Simulation summary

Calculations on SnGeSi₄ [Imm2] with HSE06@PBE yield a calculated smallest direct gap of 0.929 eV.

With LDA, we obtain for the (001) surface of perovskite YTiO3 [Pnma] (7.8 Å film) a nearest-neighbor distance averaged over all atoms of 1.985 Å, a vertical distance between the film's topmost and bottommost nuclei of 6.763 Å and a shortest interatomic distance of 1.836 Å.

Calculations on neutral interstitial Cu in ordered In₀.₂Ga₀.₄Al₀.₄N [R3m] (relative to the pure elements, supercell of 30 atoms) with PBE+D3(BJ) (remark: doubtful: it includes the strain energy of another functional's geometry) yield a defect formation enthalpy ΔHf of 4.6 eV.

Calculations on the (10-10) surface of PtSb2 [P-3m1] (6.9 Å film) with r2SCAN yield a density of states N(E) averaged over approximately EF ± 0.2 eV of 0.617 states/eV per atom.

Calculations on ordered Ge₀.₇Sn₀.₃ [Imm2] with PET-OMat-S (machine-learned potential) yield a bulk modulus K of 48 GPa.

With PBE, we obtain for a substitutional As impurity at the Si site in A15 Mo₃Si (site fraction 1/8) an energy of substitution of 1.2 eV.

Calculations on W₃GeSi₅ [Cm] with r2SCAN yield a density of states N(E) averaged over approximately EF ± 0.4 eV of 0.109 states/eV per atom.

With MACE-MPA-0 (machine-learned potential), we obtain for a substitutional Sb impurity at the Sn site (site 2 of 2) in ordered Sn₀.₇₅Ge₀.₂₅O₂ [Cmmm] (site fraction 1/6) an energy of substitution of 1.0 eV.

With PET-OMAD-S+D3(BJ) (machine-learned potential), we obtain for a substitutional Te impurity at the S site in WS₂ [P6₃/mmc] (site fraction 1/16) an energy of substitution of 1.7 eV.

With PBEsol, we obtain for a substitutional Se impurity at the Cl site in LiCl [Immm] ((110)-oriented, in-plane biaxial strain of +1.6%, 1 of 16 sites doped) a calculated largest energy gap near the Fermi level of 4.574 eV and a calculated gap between the highest occupied and lowest unoccupied levels of 0.192 eV. In the lab, undoped LiCl (Fm-3m) shows an optical gap of 8.6 eV (lowest absorption peak).

With PBEsol, we obtain for InN ((0001) biaxial strain, ε∥ = -1.5%) an a of 3.478 Å and a unit cell dimension c of 5.793 Å. In experiments on unstrained InN (wurtzite, P63mc), a = 3.548 Å (298 K).

With PET-OMAD-S (machine-learned potential), we obtain for a (112̄0)-oriented surface of ordered In₀.₅Al₀.₅N [R3m] (d_slab = 9.9 Å) a surface energy γ of 1.5 J/m².

With PBE, we obtain for TaWMo₂ [Cmm2] a bulk modulus K of 254 GPa.

Calculations on a substitutional Pb impurity at the In site in ScInGa₂O₆ [R3] (site fraction 1/4) with SevenNet-0 (machine-learned potential) yield an energy of substitution of 2.1 eV.

With PBE, we obtain for a (100)-oriented surface of ordered Cd₀.₂Hg₀.₈Te [I4̄m2] (d_slab = 4.7 Å) a surface energy γ of 0.1 J/m².

With PBE+D3(BJ), we obtain for the (001) surface of GeSiO4 [P21] (21.1 Å film) (remark: doubtful: it includes the strain energy of another functional's geometry) a surface energy γ of 1.6 J/m².

Calculations on a neutral Ge-on-Si antisite defect in GeSiN₂O [Cm] (relative to the pure elements, supercell of 30 atoms) with revTPSS (remark: doubtful: it includes the strain energy of another functional's geometry) yield a defect formation enthalpy ΔHf of 3.2 eV.

Calculations on YSc₂Al₂GaN₆ [C2] with LDA (remark: doubtful: it includes the strain energy of another functional's geometry) yield an excess enthalpy over a mechanical mixture of C2 YSc₄GaN₆ and C2 YAl₄GaN₆ of 58.04 meV/atom.

With PW91, we obtain for the (110) surface of AgCd [Pm-3m] (9.4 Å film) (remark: doubtful) a density of states N(E) averaged over approximately EF ± 0.2 eV of 0.307 states/eV per atom.

Calculations on TaVP₂ [Imm2] with rVV10 (remark: doubtful: it includes the strain energy of another functional's geometry) yield an E_form of -0.7 eV atom⁻¹.

With SevenNet-l3i5 (machine-learned potential), we obtain for the (11-20) surface of Pt2Ni2GeSi [P3m1] (7.8 Å film) a surface energy γ of 1.4 J/m².

With LDA, we obtain for a (101̄0)-oriented surface of L11 NiCu (d_slab = 4.9 Å) a surface energy γ of 2.6 J/m².

Calculations on ordered WS₁.₅Se₀.₅ [Pm] with HSE06@PBE yield a calculated smallest direct gap of 2.115 eV.

With r2SCAN, we obtain for a nanosheet of MgPb₃O₄ [I4mm] (2-layer slab) (remark: doubtful) an ionisation energy of 4.6 eV.

Calculations on a (112̄0)-oriented surface of Li₄PCl [R3̄m] (d_slab = 8.4 Å) with PBEsol yield a nearest-neighbor distance averaged over all atoms of 2.392 Å, a vertical distance between the film's topmost and bottommost nuclei of 6.331 Å and a shortest interatomic distance of 2.337 Å.

With PBEsol, we obtain for a substitutional N impurity at the O site (site 2 of 3) in SnSe₂O₆ [P2₁/c] (doped with 8.33% nitrogen) a total magnetic moment per cell of 1 Bohr magnetons and a largest single-site spin moment (m_max) of 0.552 Bohr magnetons.

Calculations on Li [Fm3̄m] with r2SCAN yield a density of states N(E) averaged over approximately EF ± 0.4 eV of 0.439 states/eV per atom.

Calculations on ordered Sn₀.₅Ge₀.₅O₂ [I4̄m2] with MACE-MPA-0 (machine-learned potential) yield a volume of 13 Å3/atom.

With PBE, we obtain for a (001) film of ScN (about 9 Å thick) (remark: doubtful: the gap is so narrow that the bands may be crossed or inverted) a calculated band-gap energy of 0.1 eV.

With PBEsol, we obtain for a neutral O-site vacancy (next to 3 Al and 1 Sc) in ScAl₃O₆ [Cm] (relative to the pure elements, supercell of 30 atoms) a defect formation enthalpy ΔHf of 6.6 eV.

Calculations on S substituting for Se (next to 2 Mo and 1 W) in NbW2MoSe8 [Pmm2] (1 in 16) with PBE+D3(BJ) (remark: doubtful) yield a density of states N(E) averaged over approximately EF ± 0.4 eV of 0.264 states/eV per atom.

With r2SCAN, we obtain for the (010) surface of GaAl2Sb3 [Imm2] (19.6 Å film) an E_vac − E_CBM of 4.0 eV.